{"formula": "ordered Mo0.75W0.25N2", "sg": "P-6m2, #187", "xc": "optB86b-vdW", "hole effective mass m_h* harmonically averaged over directions [m_0]": 0.441, "MoN2–WN2 mixing energy (P-6m2 endmembers as reference) [meV per atom]": -0.447}
{"formula": "Mg2Cu3P", "sg": "R-3m, #166", "xc": "DFT-r2SCAN", "remark": "without LO-TO splitting", "highest Γ-point phonon frequency [cm-1]": 328}
{"formula": "TaIrGe", "sg": "F-43m, #216", "case": "+2.4% biaxial strain in the (110) plane, other dimensions held", "xc": "DFT-HSE06", "computed smallest direct gap [eV]": 2.275}
{"formula": "VMo2B2", "sg": "P4/mbm, #127", "xc": "PET-OMAD-S (machine-learned potential)", "G_Hill [GPa]": 180.6, "E_VRH [GPa]": 444.8, "second-order elastic constant C11 [GPa]": 511.0, "second-order elastic constant C12 [GPa]": 151.6, "second-order elastic constant C13 [GPa]": 165.2, "second-order elastic constant C33 [GPa]": 502.1}
{"formula": "Ga3N2As", "sg": "P3m1", "case": "+2% biaxial strain in the (10-10) plane, other dimensions held", "xc": "HSEsol", "computed band gap E_g [eV]": 0.00}
{"formula": "BiSbO4", "sg": "I41/a, #88", "lab value": "BiSbO4 (C2/c): volume = 12.86 Å³/atom (293 K, diffraction)", "xc": "vdW-DF2", "V/N [Å^3/atom]": 15.4}
{"formula": "ordered Mg0.25Zn0.75GeAs2", "sg": "P1, #1", "xc": "rev-vdW-DF2", "computed band gap E_g [eV]": 0.20}
{"formula": "BaSe2Te", "sg": "Cc", "xc": "RPA@r2SCAN", "remark": "doubtful: it includes the strain energy of another functional's geometry", "ΔE_f [eV atom⁻¹]": -1.09}
{"formula": "W3MoS8", "sg": "Pmm2", "lab value": "Mo0.25W0.75S2 (alloy, P63/mmc): optical gap = 1.9 eV (1 layer, reflectance contrast at room temperature)", "xc": "DFT (LDA)", "computed band gap E_g [eV]": 0.78}
{"formula": "K2Li2SnTe4", "sg": "Fmm2, #42", "case": "+3.6% biaxial strain in the (001) plane, other dimensions held", "xc": "DFT-PBEsol", "remark": "doubtful", "total (electronic + ionic) dielectric constant": 11.9}
{"formula": "Zr4AgAl3", "sg": "Pmmm", "xc": "SOGGA", "V/N [Å^3/atom]": 18.8}
{"formula": "SiS2F5", "sg": "C2/m", "case": "on the lattice of SiSe2F5", "xc": "rVV10", "computed band gap E_g [eV]": 0.00}
{"formula": "SrZnO2", "sg": "Pnma, #62", "case": "at 4 GPa", "lab value": "SrZnO2 (Pnma) at ambient pressure: volume = 13.90 Å³/atom (diffraction)", "xc": "rigid-ion Morse (force field)", "V/N [Å^3/atom]": 13.4}
{"formula": "SrCa5P3At3", "sg": "Cm, #8", "case": "at 4.5 GPa", "xc": "DFT-r2SCAN", "lowest zone-center optical phonon frequency (negative if imaginary) [cm-1]": 62.54, "mean high-frequency relative permittivity": 6.051, "directionally averaged long-wavelength refractive index": 2.460}
{"formula": "ordered ZnSn0.5Si0.5N2", "sg": "I-4, #82", "xc": "DD-RSH-CAM", "computed smallest direct gap [eV]": 3.369}
{"formula": "ordered HgS0.25Te0.25Se0.5", "sg": "Cm, #8", "xc": "r2SCAN+SOC", "ΔE_f [eV atom⁻¹]": -0.24}
{"formula": "PdF3", "sg": "R-3c, #167", "case": "+1.8% shear strain between [1-100] and [11-20]", "xc": "MACE-MPA-0 (machine-learned potential)", "elastic strain energy [meV per atom]": 0.303, "shear stress σ_s [GPa]": 0.371}
{"formula": "Cs2CN2", "sg": "C2/m, #12", "xc": "MACE-MPA-0 (machine-learned potential)", "V/N [Å^3/atom]": 25.6}
{"formula": "Mn2B", "sg": "I4/mcm, #140", "xc": "DFT-PBEsol", "average DOS within approximately ±0.2 eV of the Fermi level [states/eV per atom]": 0.801}
{"formula": "β-AgAlO2", "case": "-2.4% biaxial strain in the (001) plane", "xc": "DFT-PBEsol", "elastic strain energy [meV per atom]": 7.095, "mean in-plane normal stress in the tension-positive convention [GPa]": -3.912}
{"formula": "NbW4", "sg": "I4/mmm, #139", "xc": "DFT-r2SCAN", "average DOS within approximately ±0.2 eV of the Fermi level [states/eV per atom]": 0.320, "Drude plasma energy ħω_p averaged over directions [eV]": 5.944, "in-plane Drude plasma frequency [eV]": 6.096, "c-axis unscreened plasma energy [eV]": 5.627, "orientation-averaged ρλ product [10⁻¹⁶ Ω m²]": 12.90, "basal-plane resistivity scaling figure of merit (ρ_0λ) [10⁻¹⁶ Ω m²]": 12.24}
{"formula": "NbAs2", "sg": "C2/m, #12", "case": "-1.5% biaxial strain in the (100) plane", "lab value": "unstrained NbAs2 (C2/m): band gap = 0 eV (a metal, no gap)", "xc": "DFT-r2SCAN", "computed band gap E_g [eV]": 0.00}
{"formula": "NaGaAs", "sg": "C2/m, #12", "case": "-3% biaxial strain in the (001) plane", "xc": "DFT-r2SCAN", "remark": "without LO-TO splitting", "highest Γ-point phonon frequency [cm-1]": 280}
{"formula": "spinel Ni2GeO4", "case": "at 8 GPa", "xc": "DFT-HSE06", "V/N [Å^3/atom]": 9.6}
{"formula": "Ga4NAs2P", "sg": "R3m, #160", "xc": "DFT-r2SCAN", "ΔE_f [eV atom⁻¹]": -0.28}
{"formula": "W3Si5Ge", "sg": "C2, #5", "xc": "DFT-HSE06", "V/N [Å^3/atom]": 13.6}
{"formula": "hexagonal TaB2", "xc": "MN15-L", "average DOS within approximately ±0.4 eV of the Fermi level [states/eV per atom]": 0.324}
{"formula": "BBr3", "sg": "P63/m, #176", "xc": "HSE06+D3", "computed smallest direct gap [eV]": 5.357}
{"formula": "VRuIrPt", "sg": "Pmmm, #47", "xc": "DFT-r2SCAN", "K_0 [GPa]": 314}
{"formula": "In4AlAs3Sb2", "sg": "Imm2", "xc": "PET-OMat-S (machine-learned potential)", "V/N [Å^3/atom]": 31.0}
{"formula": "Y3ScO6", "sg": "R-3, #148", "case": "-1% uniaxial strain along [11-20]", "xc": "MACE-MPA-0 (machine-learned potential)", "elastic strain energy [meV per atom]": 0.784, "uniaxial stress σ (positive in tension) [GPa]": -1.729}
{"formula": "ordered In0.2Ga0.2Al0.6P", "sg": "Imm2, #44", "case": "+1% biaxial strain in the (001) plane", "xc": "r2SCAN+D3(BJ)-ATM", "remark": "without LO-TO splitting", "highest Γ-point phonon frequency [cm-1]": 467}